Relaxed structures from a DFT study of Re on Al's site in AlAs (F-43m)

They can include metastable forms and reference structures, such as a clean host or a free molecule. Learned potentials proposed many of the starting structures, and made any amorphous part.

A periodic cell (Al63As64Re), relaxed in r2SCAN with forces of up to 0.21 eV/Å left:
128
Lattice="-11.3574 0 11.3574 0 11.3574 11.3574 -11.3574 11.3574 0" pbc="T T T"
Re -0.005 0.012 0.005
Al -2.834 2.835 0.01
Al -5.674 5.675 0.002
Al -8.517 8.516 0.008
Al -2.834 0.006 2.835
Al -5.677 2.839 2.84
Al -0.008 2.835 2.835
Al -8.518 5.677 2.841
Al -11.35 8.515 2.842
Al -5.678 8.521 2.841
Al -8.516 11.349 2.842
As -4.259 4.262 4.259
As -7.098 7.1 4.259
As -9.937 9.936 4.263
As -12.779 12.779 4.261
Al -5.678 0.003 5.678
Al -8.519 2.839 5.682
Al -2.839 2.84 5.678
Al -11.358 5.676 5.683
Al -5.678 5.68 5.68
Al -0.001 5.676 5.675
Al -14.193 8.519 5.681
Al -8.516 8.52 5.68
Al -2.84 8.522 5.68
Al -11.357 11.358 5.677
Al -8.519 14.195 5.68
As -7.098 4.262 7.099
As -9.936 7.1 7.097
As -4.258 7.101 7.099
As -12.775 9.942 7.099
As -7.097 9.941 7.097
As -15.617 12.781 7.098
As -9.939 12.777 7.099
As -12.778 15.618 7.097
Al -8.521 0.004 8.522
Al -11.348 2.838 8.521
Al -5.68 2.839 8.519
Al -14.195 5.681 8.521
Al -8.519 5.681 8.518
Al -2.839 5.678 8.518
Al -17.034 8.519 8.523
Al -11.356 8.519 8.517
Al -5.679 8.521 8.517
Al -0.007 8.517 8.519
Al -2.841 11.348 8.517
Al -14.197 11.36 8.517
Al -8.517 11.358 8.518
Al -11.359 14.197 8.517
Al -5.679 14.195 8.519
Al -8.521 17.035 8.522
As -9.937 4.266 9.937
As -12.776 7.103 9.939
As -7.097 7.101 9.935
As -15.615 9.942 9.94
As -9.937 9.94 9.937
As -4.263 9.938 9.938
As -18.454 12.777 9.937
As -12.777 12.778 9.938
As -7.099 12.778 9.939
As -15.617 15.617 9.935
As -9.939 15.615 9.94
As -12.777 18.453 9.937
Al -8.519 2.839 11.348
Al -2.841 8.515 11.348
Al -11.358 5.68 11.358
Al -5.682 5.676 11.355
Al -14.197 8.519 11.36
Al -8.517 8.519 11.356
Al -17.037 11.358 11.358
Al -11.357 11.358 11.358
Al -5.678 11.358 11.358
Al -14.197 14.197 11.356
Al -8.517 14.197 11.36
Al -11.357 17.036 11.358
As -21.318 12.745 12.75
As -12.742 21.319 12.742
As -12.778 4.265 12.779
As -15.618 7.101 12.78
As -9.939 7.103 12.776
As -18.453 9.938 12.778
As -12.777 9.94 12.778
As -7.1 9.942 12.776
As -15.615 12.777 12.776
As -9.938 12.779 12.778
As -4.261 12.778 12.778
As -18.459 15.615 12.78
As -12.775 15.615 12.776
As -7.097 15.618 12.78
As -15.618 18.456 12.777
As -9.936 18.453 12.779
Al -14.196 5.681 14.197
Al -8.521 5.681 14.195
Al -11.359 8.519 14.199
Al -5.681 8.52 14.194
Al -14.197 11.358 14.199
Al -8.517 11.36 14.198
Al -17.035 14.194 14.196
Al -11.356 14.197 14.199
Al -14.194 17.035 14.194
As -12.779 7.101 15.619
As -15.617 9.941 15.619
As -9.939 9.941 15.615
As -18.459 12.78 15.614
As -12.776 12.778 15.617
As -7.098 12.782 15.618
As -21.294 15.612 15.611
As -15.617 15.619 15.615
As -9.936 15.617 15.619
As -18.456 18.457 15.616
As -12.777 18.456 15.617
As -15.614 21.295 15.614
Al -8.521 8.519 17.033
Al -17.035 11.364 17.037
Al -11.357 11.357 17.037
Al -14.197 14.196 17.035
Al -17.037 17.037 17.036
As -12.776 9.938 18.454
As -15.612 12.781 18.46
As -9.937 12.777 18.456
As -18.457 15.619 18.457
As -12.78 15.613 18.46
As -21.295 18.456 18.456
As -15.617 18.457 18.456
As -18.456 21.294 18.456
As -12.751 12.746 21.318
As -15.61 15.611 21.294
As -18.455 18.455 21.297
As -21.332 21.326 21.334

A periodic cell (Al63As64Re, charge -1, atomic moments summing to 0.6 μB), relaxed in r2SCAN:
128
Lattice="-11.3574 0 11.3574 0 11.3574 11.3574 -11.3574 11.3574 0" pbc="T T T"
Al -11.36 8.544 2.829
Al -11.338 14.169 2.837
Al -8.496 11.352 2.864
As -4.257 4.256 4.258
As -7.097 7.097 4.26
As -9.929 9.935 4.269
As -12.78 12.778 4.263
Al -5.678 5.674 5.679
Al -8.52 8.515 5.684
Al -11.354 11.356 5.673
Al -14.192 14.193 5.678
As -7.099 4.256 7.1
As -9.937 7.09 7.103
As -4.258 7.098 7.099
As -12.775 9.938 7.098
As -7.095 9.936 7.098
As -15.617 12.778 7.099
As -9.937 12.779 7.098
As -12.776 15.62 7.099
Al -8.527 5.661 8.529
Al -11.358 8.513 8.517
Al -5.678 8.517 8.523
Al -14.198 11.354 8.518
Al -8.515 11.358 8.516
Al -2.865 11.353 8.489
Al -17.038 14.192 8.524
Al -11.353 14.201 8.519
Al -14.19 17.042 8.525
As -9.941 4.235 9.94
As -12.774 7.093 9.941
As -7.101 7.091 9.938
As -15.617 9.938 9.94
As -9.937 9.937 9.937
As -4.263 9.938 9.932
As -18.455 12.777 9.935
As -12.777 12.78 9.938
As -7.097 12.78 9.938
As -15.616 15.619 9.938
As -9.939 15.626 9.941
As -12.778 18.469 9.935
Re -11.377 0.084 11.339
Al -2.843 14.181 11.34
Al -11.358 5.656 11.357
Al -19.89 8.546 11.354
Al -14.198 8.513 11.357
Al -8.517 8.512 11.358
Al -2.817 8.55 11.366
Al -17.044 11.356 11.361
Al -11.357 11.357 11.358
Al -5.67 11.357 11.355
Al -19.881 14.169 11.377
Al -14.197 14.201 11.361
Al -8.517 14.201 11.355
Al -17.033 17.037 11.365
Al -11.356 17.057 11.359
As -12.713 21.345 12.733
As -12.773 4.234 12.775
As -15.613 7.09 12.778
As -9.941 7.092 12.773
As -18.449 9.936 12.786
As -12.777 9.937 12.778
As -7.097 9.938 12.774
As -21.275 12.712 12.8
As -15.618 12.779 12.777
As -9.937 12.78 12.778
As -4.258 12.776 12.779
As -18.456 15.616 12.778
As -12.775 15.626 12.775
As -7.097 15.619 12.777
As -15.609 18.465 12.772
As -9.934 18.467 12.782
Al -14.186 5.661 14.187
Al -17.032 8.516 14.194
Al -11.356 8.512 14.197
Al -14.2 11.358 14.199
Al -8.516 11.355 14.198
Al -17.036 14.198 14.203
Al -11.36 14.202 14.197
Al -5.675 14.192 14.192
Al -19.874 17.032 14.198
Al -14.195 17.046 14.197
Al -8.523 17.041 14.192
Al -17.032 19.875 14.195
Al -14.176 22.702 14.18
As -12.777 7.09 15.614
As -15.618 9.936 15.619
As -9.939 9.938 15.616
As -18.44 12.783 15.632
As -12.777 12.779 15.617
As -7.098 12.778 15.616
As -21.294 15.616 15.617
As -15.615 15.625 15.614
As -9.938 15.62 15.617
As -18.456 18.458 15.615
As -12.775 18.464 15.612
As -15.614 21.298 15.613
Al -14.192 8.516 17.035
Al -17.037 11.365 17.035
Al -11.36 11.356 17.042
Al -19.869 14.198 17.036
Al -14.202 14.199 17.036
Al -8.522 14.192 17.038
Al -22.706 17.037 17.039
Al -17.036 17.039 17.036
Al -11.366 17.04 17.032
Al -19.876 19.874 17.04
Al -14.196 19.874 17.033
Al -17.036 22.711 17.036
As -12.782 9.937 18.449
As -15.634 12.784 18.438
As -12.78 15.623 18.449
As -9.935 12.777 18.453
As -18.458 15.625 18.458
As -21.299 18.465 18.462
As -15.617 18.459 18.456
As -18.458 21.298 18.458
Al -11.348 8.549 19.894
Al -17.036 14.199 19.87
Al -11.373 14.183 19.866
Al -19.875 17.046 19.877
Al -14.199 17.034 19.873
Al -17.04 19.875 19.877
Al -19.894 22.702 19.893
As -12.82 12.753 21.245
As -15.621 15.621 21.293
As -18.461 18.465 21.299
As -21.344 21.346 21.355
Al -17.04 17.039 22.707

A periodic cell (Al63As64Re, charge +1, atomic moments summing to 0.8 μB), relaxed in r2SCAN:
128
Lattice="-11.3574 0 11.3574 0 11.3574 11.3574 -11.3574 11.3574 0" pbc="T T T"
Al -2.853 2.857 0.032
Al -5.677 5.677 0.014
Al -8.495 8.496 0.032
Al -5.684 2.844 2.848
Al -8.513 5.673 2.847
Al -2.843 5.686 2.848
Al -5.673 8.515 2.847
Al -2.854 0.034 2.857
Al -0.032 2.852 2.854
Al -11.327 8.506 2.854
Al -8.507 11.332 2.854
As -4.259 4.261 4.26
As -7.098 7.101 4.26
As -9.94 9.942 4.27
As -12.773 12.776 4.273
Al -5.679 0.012 5.679
Al -8.514 2.845 5.674
Al -2.844 2.845 5.683
Al -11.348 5.678 5.677
Al -5.679 5.679 5.679
Al -0.01 5.678 5.68
Al -14.194 8.52 5.683
Al -8.514 8.515 5.683
Al -2.844 8.515 5.674
Al -5.679 11.35 5.678
Al -11.356 11.357 5.696
Al -8.518 14.194 5.682
As -7.1 4.261 7.097
As -9.941 7.104 7.098
As -4.26 7.101 7.097
As -12.778 9.938 7.102
As -7.103 9.941 7.1
As -15.613 12.778 7.099
As -9.935 12.781 7.102
As -12.777 15.614 7.101
Al -8.505 0.034 8.501
Al -5.674 2.844 8.509
Al -11.327 2.851 8.504
Al -14.196 5.682 8.523
Al -8.515 5.687 8.509
Al -2.845 5.673 8.51
Al -17.028 8.517 8.522
Al -11.356 8.521 8.522
Al -5.685 8.515 8.51
Al -0.032 8.506 8.502
Al -2.85 11.332 8.503
Al -14.195 11.359 8.521
Al -8.52 11.357 8.522
Al -11.358 14.194 8.521
Al -5.681 14.196 8.522
Al -8.517 17.03 8.522
As -9.941 4.274 9.934
As -12.779 7.103 9.937
As -7.103 7.104 9.935
As -15.614 9.939 9.938
As -9.939 9.941 9.938
As -4.271 9.942 9.934
As -18.444 12.778 9.937
As -12.777 12.778 9.938
As -7.101 12.781 9.937
As -15.615 15.614 9.934
As -9.936 15.615 9.937
As -12.776 18.444 9.936
Al -8.505 2.857 11.325
Al -5.681 5.678 11.342
Al -2.862 8.497 11.324
Al -11.358 5.693 11.357
Al -14.194 8.522 11.359
Al -8.521 8.522 11.355
Al -17.024 11.358 11.358
Al -11.358 11.359 11.357
Al -5.691 11.358 11.356
Al -14.195 14.194 11.355
Al -8.52 14.194 11.36
Al -11.357 17.022 11.357
Re -11.356 22.699 11.358
As -21.323 12.755 12.737
As -12.767 21.316 12.743
As -12.775 4.274 12.779
As -15.612 7.103 12.779
As -9.937 7.103 12.777
As -18.444 9.941 12.78
As -12.776 9.941 12.776
As -7.101 9.939 12.776
As -15.615 12.781 12.777
As -9.939 12.778 12.776
As -4.272 12.778 12.778
As -18.457 15.618 12.776
As -12.78 15.615 12.777
As -7.101 15.614 12.78
As -9.939 18.444 12.779
As -15.622 18.454 12.778
Al -8.52 5.683 14.192
Al -11.359 8.522 14.193
Al -5.687 8.518 14.192
Al -14.195 11.357 14.193
Al -8.521 11.359 14.193
Al -17.034 14.196 14.192
Al -11.357 14.194 14.193
Al -14.198 17.03 14.192
As -12.775 7.104 15.616
As -15.612 9.941 15.614
As -9.937 9.938 15.612
As -18.458 12.782 15.611
As -12.78 12.781 15.612
As -7.103 12.777 15.615
As -21.291 15.615 15.612
As -15.619 15.617 15.618
As -9.938 15.614 15.613
As -18.458 18.456 15.617
As -12.783 18.459 15.61
As -15.616 21.29 15.613
Al -8.522 8.52 17.031
Al -11.359 11.358 17.019
Al -14.197 14.194 17.033
Al -17.036 17.038 17.036
As -12.776 9.943 18.444
As -9.942 12.777 18.442
As -15.614 12.782 18.461
As -18.453 15.617 18.454
As -12.781 15.614 18.46
As -21.29 18.459 18.462
As -15.615 18.455 18.455
As -18.457 21.29 18.459
As -12.749 12.752 21.338
As -15.616 15.617 21.296
As -18.451 18.453 21.293
As -21.306 21.314 21.33

A periodic cell (Al26As27Re, charge +2, net moment 2 μB), relaxed in HSE06 with forces of up to 0.11 eV/Å left:
54
Lattice="-8.5181 0 8.5181 0 8.5181 8.5181 -8.5181 8.5181 0" pbc="T T T"
Al -2.855 2.861 0.064
Al -5.641 5.647 0.057
Al -5.677 2.85 2.844
Al -2.846 5.68 2.848
Al -2.871 0.073 2.871
Al -0.059 2.863 2.857
Al -8.468 5.648 2.875
Al -5.656 8.484 2.862
As -4.258 4.263 4.26
As -7.098 7.109 4.268
As -9.929 9.939 4.28
Al -5.647 0.073 5.647
Al -0.054 5.65 5.644
Al -2.84 2.849 5.675
Al -8.461 2.86 5.664
Al -11.342 5.687 5.694
Al -5.672 5.68 5.669
Al -8.513 8.515 5.697
Al -2.858 8.483 5.66
Al -5.689 11.346 5.691
As -7.102 4.286 7.098
As -9.935 7.106 7.101
As -4.273 7.111 7.096
As -12.753 9.939 7.105
As -7.101 9.94 7.101
As -9.93 12.766 7.104
Al -5.66 2.865 8.452
Al -2.875 5.649 8.457
Al -8.518 5.7 8.518
Al -11.339 8.515 8.523
Al -5.697 8.517 8.515
Al -8.516 11.341 8.52
Re -8.511 16.977 8.525
As -9.935 4.287 9.936
As -12.765 7.109 9.94
As -7.1 7.106 9.936
As -15.667 9.908 9.881
As -9.935 9.941 9.935
As -4.282 9.94 9.932
As -12.783 12.771 9.947
As -7.104 12.768 9.934
As -9.938 15.635 9.929
Al -5.692 5.688 11.344
Al -8.521 8.517 11.34
Al -11.346 11.345 11.347
As -9.938 7.111 12.766
As -7.106 9.94 12.756
As -12.776 9.959 12.779
As -15.606 12.771 12.772
As -9.948 12.769 12.785
As -12.776 15.608 12.778
As -12.768 12.769 15.607
As -15.619 15.635 15.622
As -9.878 9.896 15.683

A periodic cell (Al26As27Re, charge +4), relaxed in HSE06 with forces of up to 0.12 eV/Å left:
54
Lattice="-8.5181 0 8.5181 0 8.5181 8.5181 -8.5181 8.5181 0" pbc="T T T"
Al -2.923 2.936 0.106
Al -5.625 5.633 0.092
Al -2.897 0.085 2.901
Al -5.667 2.857 2.851
Al -0.096 2.921 2.912
Al -8.432 5.633 2.891
Al -2.855 5.671 2.86
Al -5.613 8.431 2.906
As -4.255 4.25 4.262
As -7.101 7.104 4.286
As -9.916 9.915 4.287
Al -5.616 0.086 5.618
Al -8.416 2.936 5.595
Al -0.087 5.631 5.624
Al -2.92 8.426 5.598
Al -2.845 2.851 5.672
Al -11.339 5.702 5.699
Al -5.662 5.669 5.659
Al -8.505 8.506 5.718
Al -5.704 11.347 5.701
As -7.11 4.297 7.111
As -9.936 7.105 7.101
As -4.287 7.106 7.103
As -12.749 9.914 7.119
As -7.099 9.939 7.099
As -9.92 12.748 7.114
Al -5.607 2.922 8.418
Al -2.895 5.628 8.426
Al -8.518 5.721 8.519
Al -11.318 8.507 8.532
Al -5.717 8.511 8.508
Al -8.514 11.316 8.522
Re -8.509 16.98 8.525
As -15.707 9.866 9.839
As -9.924 4.297 9.929
As -12.748 7.105 9.938
As -7.1 7.106 9.936
As -9.936 9.939 9.937
As -4.284 9.916 9.922
As -7.108 12.749 9.928
As -9.911 15.659 9.899
As -12.776 12.786 9.961
Al -5.698 5.699 11.337
Al -8.527 8.511 11.319
Al -11.337 11.347 11.331
As -9.931 7.108 12.751
As -7.115 9.917 12.753
As -12.78 9.994 12.775
As -15.591 12.786 12.78
As -9.971 12.788 12.77
As -12.777 15.594 12.776
As -12.783 12.788 15.587
As -15.647 15.662 15.65
As -9.826 9.843 15.736

A periodic cell (Al26As27Re, charge -2, net moment 2 μB), relaxed in HSE06:
54
Lattice="-8.5181 0 8.5181 0 8.5181 8.5181 -8.5181 8.5181 0" pbc="T T T"
As -7.101 7.091 4.244
As -9.934 9.943 4.239
As -4.258 4.262 4.26
Al -5.678 5.692 5.687
Al -8.515 8.518 5.66
Al -11.365 11.33 5.676
Al -8.497 14.192 5.708
As -7.095 4.268 7.099
As -9.942 7.11 7.096
As -4.234 7.094 7.104
As -12.807 9.94 7.102
As -7.09 9.937 7.094
As -9.947 12.757 7.088
Re -8.526 0.075 8.511
Al -8.516 5.682 8.52
Al -11.381 8.518 8.521
Al -5.652 8.519 8.518
Al -8.517 11.357 8.519
Al -11.316 14.197 8.543
Al -5.716 14.196 8.493
Al -14.22 11.353 8.557
As -9.937 4.268 9.941
As -12.801 7.093 9.934
As -7.091 7.111 9.941
As -9.944 9.937 9.943
As -4.227 9.941 9.936
As -12.778 12.788 9.937
As -7.087 12.759 9.949
As -9.838 15.613 9.856
As -15.616 9.937 9.952
Al -14.219 8.541 11.342
Al -17.002 11.356 11.342
Al -8.539 14.191 11.331
Al -11.294 16.985 11.305
Al -11.356 5.692 11.352
Al -8.518 8.519 11.378
Al -5.669 11.33 11.362
Al -11.372 11.361 11.372
Al -14.183 14.197 11.368
As -9.933 7.092 12.793
As -12.777 9.926 12.777
As -7.1 9.943 12.8
As -15.612 12.788 12.775
As -9.942 12.787 12.778
As -12.776 15.655 12.778
Al -11.334 8.54 14.212
Al -14.182 11.362 14.183
Al -8.549 11.362 14.213
Al -11.368 14.195 14.188
Al -14.256 16.984 14.253
As -9.949 9.953 15.593
As -12.777 12.788 15.617
As -15.713 15.612 15.702
Al -11.333 11.359 17.001

A periodic cell (Al26As27Re, charge -4), relaxed in HSE06:
54
Lattice="-8.5181 0 8.5181 0 8.5181 8.5181 -8.5181 8.5181 0" pbc="T T T"
Al -6.47 7.962 2.054
As -9.942 9.947 4.225
As -4.253 4.26 4.265
As -7.144 7.043 4.255
Al -8.512 8.513 5.644
Al -5.659 5.731 5.67
Al -11.355 11.316 5.684
As -7.094 4.315 7.068
As -9.949 7.116 7.088
As -4.188 7.129 7.092
As -12.816 9.945 7.096
As -7.074 9.938 7.078
As -9.939 12.766 7.096
Al -5.688 2.91 8.502
Al -8.511 5.698 8.525
Al -11.395 8.513 8.525
Al -5.64 8.512 8.512
Al -8.511 11.343 8.525
Al -11.288 14.233 8.568
Re -16.668 8.642 8.886
As -9.759 15.634 9.837
As -9.968 4.317 9.943
As -12.785 7.046 9.896
As -4.213 9.942 9.938
As -12.715 12.789 9.94
As -7.086 12.77 9.948
As -7.071 7.104 9.964
As -9.958 9.937 9.962
As -15.348 10.296 10.219
Al -11.269 16.952 11.281
Al -8.538 2.917 11.356
Al -11.367 5.732 11.377
Al -8.524 8.512 11.396
Al -5.675 11.333 11.358
Al -14.173 14.146 11.38
Al -8.588 14.151 11.369
Al -11.445 11.275 11.466
As -12.844 9.752 12.712
As -9.943 7.127 12.849
As -7.096 9.941 12.82
As -9.955 12.712 12.808
As -15.61 12.792 12.841
As -12.768 15.645 12.781
Al -14.087 11.278 14.111
Al -11.366 14.159 14.189
Al -11.286 8.721 14.265
Al -8.581 11.307 14.301
Al -16.984 14.233 14.267
Al -14.271 16.949 14.279
As -12.744 12.713 15.603
As -9.723 9.8 15.823
As -15.718 15.636 15.791
Al -11.246 11.306 16.972
Al -14.185 14.154 16.965

A periodic cell (Al26As27Re, charge -3, net moment 1 μB), relaxed in HSE06:
54
Lattice="-8.5181 0 8.5181 0 8.5181 8.5181 -8.5181 8.5181 0" pbc="T T T"
Al -6.491 7.928 2.031
As -7.149 7.042 4.244
As -9.931 9.953 4.236
As -4.251 4.265 4.267
Al -8.507 8.512 5.646
Al -5.654 5.738 5.665
Al -11.353 11.335 5.685
Al -8.549 2.796 5.761
As -7.084 4.318 7.071
As -9.943 7.123 7.095
As -4.191 7.127 7.098
As -7.082 9.936 7.083
As -12.803 9.954 7.108
As -9.936 12.772 7.101
Al -11.271 2.794 8.484
Al -5.653 2.938 8.509
Al -8.514 5.698 8.522
Al -11.392 8.512 8.531
Al -5.648 8.514 8.511
Al -8.509 11.347 8.527
Al -11.274 14.251 8.571
Re -16.709 8.63 8.841
As -12.796 7.043 9.889
As -4.218 9.933 9.941
As -9.76 15.626 9.903
As -9.965 4.319 9.952
As -7.081 7.107 9.955
As -9.952 9.937 9.954
As -12.705 12.818 9.955
As -7.078 12.755 9.957
As -15.386 10.271 10.178
Al -11.281 16.973 11.31
Al -8.533 2.94 11.387
Al -11.372 5.738 11.381
Al -8.525 8.514 11.387
Al -5.665 11.328 11.369
Al -8.585 14.109 11.394
Al -14.174 14.181 11.379
Al -11.449 11.26 11.454
As -12.877 9.737 12.677
As -9.935 7.125 12.844
As -7.093 9.933 12.815
As -9.974 12.691 12.818
As -15.597 12.818 12.848
As -12.758 15.64 12.796
Al -14.101 11.26 14.104
Al -11.32 8.695 14.23
Al -11.352 14.161 14.202
Al -16.983 14.247 14.279
Al -14.245 16.974 14.272
As -12.736 12.69 15.582
As -9.774 9.836 15.773
As -15.652 15.623 15.789
Al -14.16 14.109 16.969

A periodic cell (Al26As27Re, net moment 2 μB), relaxed in HSE06 with forces of up to 0.10 eV/Å left:
54
Lattice="-8.5181 0 8.5181 0 8.5181 8.5181 -8.5181 8.5181 0" pbc="T T T"
Al -5.676 2.848 2.844
Al -8.501 5.707 2.844
Al -2.821 5.659 2.837
Al -11.33 8.533 2.834
Al -5.627 8.492 2.894
Al -8.507 11.351 2.854
As -4.251 4.26 4.269
As -7.085 7.1 4.287
As -9.924 9.946 4.275
Al -2.871 8.496 5.644
Al -5.689 0.016 5.701
Al -11.351 5.69 5.685
Al -5.679 5.66 5.701
Al -8.506 8.523 5.696
Al -11.34 11.367 5.691
As -7.1 4.238 7.116
As -9.929 7.104 7.111
As -4.265 7.1 7.103
As -12.762 9.949 7.104
As -7.088 9.954 7.109
As -9.925 12.796 7.106
Re -8.512 0.125 8.518
Al -14.199 5.702 8.537
Al -8.509 5.674 8.525
Al -2.816 5.706 8.517
Al -11.347 8.525 8.529
Al -5.673 8.524 8.525
Al -14.187 11.342 8.536
Al -2.841 11.348 8.513
Al -8.508 11.373 8.528
As -9.923 4.24 9.933
As -7.091 7.103 9.943
As -4.256 9.947 9.947
As -9.93 9.954 9.944
As -12.765 12.795 9.937
As -9.866 15.676 9.887
As -12.753 7.098 9.951
As -15.562 9.872 10.007
As -7.094 12.797 9.95
Al -8.512 8.524 11.357
Al -11.35 11.37 11.364
Al -14.186 14.206 11.365
As -9.935 7.101 12.765
As -7.095 9.947 12.778
As -12.768 9.961 12.786
As -15.611 12.796 12.789
As -9.93 12.798 12.779
As -12.77 15.644 12.784
Al -8.522 5.708 14.211
Al -14.187 11.37 14.207
Al -8.518 11.353 14.193
As -9.987 9.897 15.559
As -12.774 12.8 15.628
As -15.664 15.67 15.687

A periodic cell (Al26As27Re), relaxed in HSE06 with forces of up to 0.12 eV/Å left:
54
Lattice="-8.5181 0 8.5181 0 8.5181 8.5181 -8.5181 8.5181 0" pbc="T T T"
Al -2.827 2.84 0.018
Re -8.508 8.509 0.008
Al -2.827 0.032 2.842
Al -5.676 2.849 2.842
Al -8.518 11.357 2.843
Al -8.507 5.681 2.859
Al -2.837 5.685 2.853
As -4.25 4.258 4.268
As -7.087 7.111 4.269
As -9.925 9.95 4.277
Al -5.675 0.032 5.691
Al -8.504 2.84 5.691
Al -11.351 5.695 5.686
Al -5.665 5.685 5.681
Al -8.508 8.521 5.692
Al -11.343 11.365 5.693
As -7.083 4.273 7.098
As -9.925 7.102 7.111
As -4.255 7.11 7.103
As -12.759 9.949 7.111
As -7.091 9.949 7.109
As -9.927 12.793 7.109
Al -5.675 2.839 8.515
Al -14.179 5.682 8.531
Al -8.51 5.671 8.526
Al -2.839 5.684 8.519
Al -11.345 8.52 8.528
Al -5.674 8.52 8.526
Al -8.509 11.369 8.527
As -12.766 7.11 9.949
As -7.095 7.102 9.941
As -15.637 9.914 9.916
As -9.928 9.949 9.944
As -4.262 9.951 9.941
As -12.779 12.781 9.945
As -7.093 12.795 9.943
As -9.901 15.647 9.919
As -9.937 4.273 9.954
Al -14.182 8.529 11.371
Al -8.51 8.521 11.361
Al -11.346 11.369 11.361
Al -14.188 14.211 11.365
As -9.933 7.11 12.781
As -12.768 9.969 12.786
As -7.095 9.951 12.775
As -15.608 12.782 12.775
As -9.934 12.781 12.795
As -12.77 15.646 12.784
Al -8.515 5.682 14.196
Al -11.353 8.527 14.201
Al -14.194 11.369 14.208
As -12.759 12.781 15.621
As -9.901 9.915 15.654
As -15.636 15.647 15.652

A periodic cell (Al26As27Re, charge -1, net moment 3 μB), relaxed in HSE06 with forces of up to 0.10 eV/Å left:
54
Lattice="-8.5181 0 8.5181 0 8.5181 8.5181 -8.5181 8.5181 0" pbc="T T T"
Al -5.661 2.816 2.849
As -9.92 9.941 4.244
As -4.247 4.259 4.263
As -7.086 7.1 4.252
Al -8.52 2.857 5.691
Al -11.355 5.689 5.673
Al -5.664 5.692 5.685
Al -8.502 8.522 5.67
Al -11.353 11.332 5.677
Al -8.508 14.188 5.697
As -7.085 4.278 7.104
As -9.933 7.116 7.099
As -4.228 7.099 7.105
As -12.793 9.941 7.105
As -7.076 9.942 7.096
As -9.933 12.756 7.093
Re -8.499 0.09 8.527
Al -11.327 2.849 8.502
Al -8.506 5.696 8.523
Al -11.365 8.523 8.525
Al -5.646 8.523 8.521
Al -14.202 11.367 8.543
Al -8.505 11.352 8.523
Al -11.319 14.189 8.527
Al -5.692 14.188 8.515
As -9.927 4.279 9.942
As -12.786 7.099 9.939
As -7.078 7.115 9.947
As -9.935 9.943 9.948
As -4.22 9.943 9.941
As -12.768 12.793 9.939
As -9.838 15.589 9.864
As -15.581 9.971 9.991
As -7.08 12.76 9.952
Al -8.507 14.19 11.347
Al -11.283 17 11.308
Al -11.349 5.694 11.359
Al -14.191 8.539 11.361
Al -8.509 8.522 11.374
Al -17.013 11.377 11.357
Al -11.357 11.367 11.373
Al -14.173 14.209 11.372
As -9.926 7.1 12.792
As -12.762 9.935 12.784
As -7.092 9.942 12.802
As -15.602 12.795 12.78
As -9.928 12.794 12.783
As -12.764 15.667 12.782
Al -11.333 8.54 14.208
Al -14.17 11.368 14.192
Al -14.247 16.999 14.255
As -9.945 9.97 15.581
As -12.759 12.793 15.623
As -15.694 15.585 15.697

A periodic cell (Al26As27Re, charge -1, net moment 1 μB), relaxed in HSE06 with forces of up to 0.11 eV/Å left:
54
Lattice="-8.5181 0 8.5181 0 8.5181 8.5181 -8.5181 8.5181 0" pbc="T T T"
Al -5.67 2.84 2.838
Al -8.51 5.699 2.837
Al -11.314 8.498 2.818
As -4.249 4.261 4.262
As -7.077 7.099 4.272
As -9.935 9.942 4.266
Al -11.35 5.685 5.679
Al -5.671 5.67 5.695
Al -8.504 8.521 5.676
Al -11.34 11.365 5.688
As -7.091 4.248 7.11
As -9.929 7.109 7.104
As -4.249 7.099 7.1
As -12.766 9.944 7.093
As -7.082 9.944 7.1
As -9.923 12.791 7.106
Re -8.521 0.111 8.507
Al -14.199 5.703 8.517
Al -8.507 5.679 8.522
Al -11.357 8.522 8.525
Al -5.656 8.522 8.521
Al -14.187 11.336 8.542
Al -8.505 11.363 8.523
Al -11.323 14.224 8.537
As -9.919 4.248 9.937
As -7.083 7.107 9.941
As -9.93 9.944 9.944
As -4.242 9.941 9.949
As -12.764 12.789 9.94
As -7.087 12.788 9.942
As -9.839 15.667 9.882
As -12.759 7.097 9.952
As -15.582 9.879 9.972
Al -11.334 5.67 11.356
Al -14.165 8.515 11.383
Al -8.507 8.521 11.367
Al -17.007 11.339 11.364
Al -11.35 11.366 11.369
Al -14.178 14.203 11.367
As -9.928 7.1 12.777
As -7.08 9.941 12.781
As -12.765 9.954 12.782
As -15.603 12.788 12.783
As -9.927 12.792 12.779
As -12.765 15.642 12.783
Al -11.365 8.515 14.179
Al -14.176 11.367 14.198
Al -8.52 11.351 14.192
Al -17.012 14.221 14.217
Al -14.214 17.018 14.231
As -9.97 9.919 15.568
As -12.767 12.795 15.623
As -15.673 15.668 15.7
Al -11.35 11.349 17.023

A periodic cell (Al26As27Re, charge +1, net moment 3 μB), relaxed in HSE06:
54
Lattice="-8.5181 0 8.5181 0 8.5181 8.5181 -8.5181 8.5181 0" pbc="T T T"
Al -5.658 5.685 0.036
Al -5.682 2.849 2.836
Al -2.829 5.652 2.834
Al -8.529 11.349 2.85
Al -2.853 0.059 2.854
Al -8.486 5.684 2.863
Al -5.623 8.475 2.897
As -4.258 4.255 4.26
As -7.09 7.098 4.286
As -9.928 9.942 4.279
Al -2.888 8.483 5.628
Al -5.666 0.059 5.664
Al -2.833 2.85 5.685
Al -11.35 5.684 5.687
Al -5.684 5.652 5.688
Al -0.033 5.688 5.661
Al -8.512 8.515 5.697
Al -5.684 11.359 5.687
As -7.111 4.239 7.105
As -9.933 7.096 7.104
As -4.283 7.103 7.09
As -12.757 9.942 7.107
As -7.101 9.95 7.103
As -9.932 12.79 7.103
Re -8.519 0.045 8.517
Al -5.673 2.829 8.503
Al -8.518 5.671 8.518
Al -2.855 5.689 8.481
Al -11.341 8.514 8.524
Al -5.694 8.516 8.515
Al -2.847 11.349 8.525
Al -8.516 11.364 8.52
As -9.928 4.239 9.928
As -12.751 7.098 9.948
As -7.103 7.097 9.932
As -9.935 9.95 9.934
As -4.276 9.944 9.928
As -12.777 12.783 9.935
As -7.101 12.791 9.937
As -9.914 15.649 9.926
As -15.574 9.855 9.984
Al -5.687 5.684 11.348
Al -8.521 8.516 11.339
Al -11.35 11.359 11.351
As -9.944 7.103 12.753
As -7.109 9.944 12.758
As -12.776 9.964 12.778
As -15.615 12.784 12.779
As -9.942 12.785 12.776
As -12.778 15.621 12.777
Al -8.514 11.351 14.183
As -9.98 9.873 15.568
As -12.777 12.785 15.616
As -15.63 15.65 15.639
